Computed values

## PbSe (Fm-3m), on the lattice of PbS
DFT (PBEsol) results
polycrystalline longitudinal elastic wave velocity v_l: 3.748 km s⁻¹
transverse acoustic velocity v_T in polycrystalline form: 1.974 km s⁻¹
elastic Debye temperature θ_D: 222.9 K
experiment: unstrained PbSe (Fm-3m): transverse speed of sound = 1750 m/s (300 K, ultrasonic pulse-echo); unstrained PbSe (NaCl type, Fm-3m): longitudinal speed of sound = 3220 m/s; unstrained PbSe (rock salt, Fm-3m): Debye temperature = 153 K (ceramic, calorimetric, low-temperature heat capacity)

## Ge2S3Te (R-3m)
DFT (PBEsol) results
average DOS within approximately ±0.4 eV of the Fermi level: 0.337 states/eV per atom

## LiInSe₂ (lithium selenoindate) (#156)
PBE+D3(BJ) results
formation energy per atom: -0.79 eV/atom

## Ir2TlPb2 (P-3m1), +2.4% uniaxial strain along [0001]
r2SCAN meta-GGA results
remark: doubtful: it includes the strain energy of another functional's geometry
strain energy: 1.938 meV atom⁻¹